DFT results

O_{i}^0 in Nb3ScBa4O12 in Im-3m (40-atom cell) was studied in HSE06, where its N(E) within ~0.4 eV of EF equals 0.161 states/eV per atom.

Within HSE06, S_{O} (next to 4 La) in SnLa2O5 in Pbam (1 in 20) is found to have a calculated largest spacing between adjacent energy levels near the Fermi level of 2.934 eV and a calculated energy gap between occupied and unoccupied states of 2.934 eV.

A neutral Hf-on-Ga antisite in Hf3Co3Ga in Cmcm (42-atom cell, from the pure elements) was studied in vdW-DF2 (remark: doubtful: it includes the strain energy of another functional's geometry), where its ΔEf equals 1.35 eV.

Within PBEsol, the V2S3(10-11) surface in R-3c (9.3 Å film) is found to have a surface energy of 1.16 J/m2.

InAlAu2Ti2 in Amm2 was studied in PBEsol, where its arithmetic mean of the Voigt and Reuss shear moduli equals 54.50 GPa, its Hill Young's modulus EH equals 144.3 GPa, its ΔH_mix relative to TiAuAl (P63/mmc) and TiAuIn (P63/mmc) equals 22.81 meV atom⁻¹, its Voigt-Reuss-Hill Poisson ratio ν_VRH equals 0.325, its aggregate compressional wave velocity VP equals 4.521 km/s and its vt (polycrystal) equals 2.305 km/s.

Within N12, Y4AsSe3 in Pm-3m is found to have a N(E) within ~0.4 eV of EF of 0.460 states/eV per atom.

CuNaCsP in P21/m was studied in OFR2, where its calculated largest spacing between adjacent energy levels near the Fermi level equals 0.655 eV and its calculated energy gap between occupied and unoccupied states equals 0.655 eV.

Within HSE03, the NiPuC2(0 1 0) surface in Amm2 (6.8 Å film) is found to have an E_vac − EF of 3.88 eV.

A neutral Zn vacancy (site 3 of 5) in Mg3Zn5S8 in P3m1 (48-atom cell) was studied in r2SCAN, where its avg. 1NN radial relaxation around the defect (+ outward, − inward) equals 0.029 Å and its largest displacement magnitude among host-lattice atoms equals 0.087 Å.

InCuS2 in Pnma was studied in PET-OMAD-S (machine-learned potential), where its wavenumber of the lowest-lying optical phonon at the Brillouin zone centre (negative if imaginary) equals 17.93 cm^-1.

In_{Si} (site 1 of 6) in Si3C2Ge in P1 (1 in 12) was studied in r2SCAN, where its N(E) within ~0.4 eV of EF equals 0.092 states/eV per atom.

Within LDA, Re substituting for Ta in TaCo2 in Fd-3m (1 in 8) (remark: doubtful: it includes the strain energy of another functional's geometry) is found to have a substitutional energy of 0.52 eV.

Al6Cu2CoIr in P3m1 was studied in r2SCAN+rVV10, where its N(E) within ~0.4 eV of EF equals 0.265 states/eV per atom.

Within TASK, double perovskite MoMgBa2O6 is found to have a calculated Eg of 2.89 eV. Experiment gives it a band gap of 2.7 eV (powder, diffuse reflectance).

BiCd2Sr4Sb3 in Cm was studied in r2SCAN, where its enthalpy of formation equals -0.99 eV/atom.

Within r2SCAN+SOC, Li_{Zn} in SnInZn in F-43m (1 in 8) is found to have a N(E) within ~0.4 eV of EF of 0.382 states/eV per atom.